First-principles data

According to PBEsol, ordered Si₀.₅Ge₂.₅N₄ in Pm (ε_biax = -3% in the (001) plane) has a volume per atom of 11.6 Å³ per atom. Experimentally, unstrained Ir (Fm-3m) has a volume of 14.15 Å³/atom (diffraction). At the MEAM (force field) level, hcp Ir in P6₃/mmc (ε_biax = +1% in the (0001) plane) shows a volume per atom of 14.4 Å³ per atom. When Li (Fm-3m) is measured, the volume is 21.35 Å³/atom (diffraction). At the PBE level, fcc Li shows a volume per atom of 20.3 Å³ per atom. At the LDA level, SrPd₂As₂ in I4/mmm (under 2 GPa) shows a volume per atom of 18.6 Å³ per atom. Experiment gives GaInO3 (P63/mmc) a volume of 11.42 Å³/atom (diffraction). At the PBE level, GaInO₃ in Cm shows a volume per atom of 12.5 Å³ per atom. According to PET-OMat-S+D3(BJ) (machine-learned potential), W₂Mo₂Se₅Te₃ in P3m1 has a volume per atom of 21.5 Å³ per atom. Experiment gives unstrained PdPb2 (I4/mcm) a volume of 22.95 Å³/atom (diffraction). At the PBE level, PdPb2 in I4/mcm (-1.5% uniaxial strain along [001]) shows a volume per atom of 24.1 Å³ per atom. At the MACE-MPA-0 (machine-learned potential) level, ZrWO₅ in I4mm shows a volume per atom of 20.1 Å³ per atom. At the r²SCAN level, ZrCoAs in P4₂/mmc shows a volume per atom of 17.1 Å³ per atom. At the PET-OMat-S (machine-learned potential) level, Sc₂InAl₃Mg₃O₁₂ in Cm shows a volume per atom of 11.2 Å³ per atom. At the PET-OMAD-S (machine-learned potential) level, GeSi₅ in P3m1 (ε_biax = -1% in the (0001) plane) shows a volume per atom of 20.1 Å³ per atom. At the PBEsol level, TiVO4 in Cmmm (+1.2% biaxial strain in the (100) plane) shows a volume per atom of 10.2 Å³ per atom.